Simulation summary

1. Co2Pd3GeSb (Fd-3m): PBE maximum site-projected spin moment 1.210 Bohr magnetons
2. Na2Ti7V2O19 (C2/m): PBE+U maximum site-projected spin moment 1.020 Bohr magnetons
3. K4SbNiO5 (Cm): PBE+U maximum site-projected spin moment 1.890 Bohr magnetons
4. tetragonal PbVO3, spins alternating (001) planes: r²SCAN maximum site-projected spin moment 0.986 Bohr magnetons
5. Co2MnO5 (C2/c): PBE+U maximum site-projected spin moment 3.020 Bohr magnetons
6. Li4Nb3Mn3Te2O16 (Cm), +1.2% uniaxial strain along [010]: PBE (remark: not the ground state) maximum site-projected spin moment 3.988 Bohr magnetons, E_strained − E_unstrained 0.843 meV per atom, stress along the uniaxial loading direction (positive for tension) 1.712 GPa
7. Na4InFe3O8 (C2/m): r²SCAN maximum site-projected spin moment 4.120 Bohr magnetons
8. Ca3Co6NiB2 (R-3m): PBE maximum site-projected spin moment 0.830 Bohr magnetons
9. SrMn2As2 (P-3m1), spins alternating (11-20) planes: PBEsol maximum site-projected spin moment 3.580 Bohr magnetons, energy relative to the FM-initialized state -149.0 meV per Mn atom [measured: SrMn2As2 (trigonal CaAl2Si2-type, P-3m1): ordered moment 3.6 μB (for Mn, neutron diffraction)]
10. Li2Co2Ta2O9 (P-3c1): r²SCAN maximum site-projected spin moment 0.000 Bohr magnetons
11. EuVS4 (I41/amd): PBEsol maximum site-projected spin moment 6.273 Bohr magnetons
12. Ba2SrV6O18 (C222): r²SCAN maximum site-projected spin moment 0.000 Bohr magnetons
13. Sr2NiMoO6 (Fm-3m), at 4.5 GPa: vdW-DF-cx maximum site-projected spin moment 1.542 Bohr magnetons [measured: Sr2NiMoO6 (I4/m) at ambient pressure: ordered moment 1.92 μB (for Ni, 2 K, neutron powder diffraction)]
14. Sr2RuPbO6 (I4/m): HSE06 maximum site-projected spin moment 1.590 Bohr magnetons
15. V4Mn3AgO12 (C2/m): r²SCAN maximum site-projected spin moment 3.980 Bohr magnetons
16. La2RuAlO6 (P4/mmm): PBE (remark: doubtful) maximum site-projected spin moment 0.001 Bohr magnetons
17. BaNi8As4 (I4/m): PBE maximum site-projected spin moment 0.000 Bohr magnetons
18. Zn2Mn3O8 (C2/m): WC maximum site-projected spin moment 2.728 Bohr magnetons
19. NbTi3O8 (C222): LDA maximum site-projected spin moment 0.000 Bohr magnetons
20. PbSb2O6-type NiSb2O6: LDA maximum site-projected spin moment 1.572 Bohr magnetons [measured: NiSb2O6 (P42/mnm): ordered moment 1.6 μB (for Ni, 1.5 K, neutron powder diffraction)]
21. MnTi3O7 (P21/m): r²SCAN maximum site-projected spin moment 4.540 Bohr magnetons
22. Ni2Zn2OF6 (Fd-3m): r²SCAN maximum site-projected spin moment 1.740 Bohr magnetons
23. MnS (R-3m), +3% biaxial strain in the (10-10) plane: PBEsol maximum site-projected spin moment 4.093 Bohr magnetons, E_strained − E_unstrained 12.88 meV per atom, mean in-plane stress σ_∥ (positive = tensile) 4.311 GPa [measured: unstrained MnS (α, Fm-3m): ordered moment 5 μB (for Mn, low temperature, neutron diffraction)]
24. MgFeO2 (C2/m): r²SCAN (remark: not the ground state) maximum site-projected spin moment 3.617 Bohr magnetons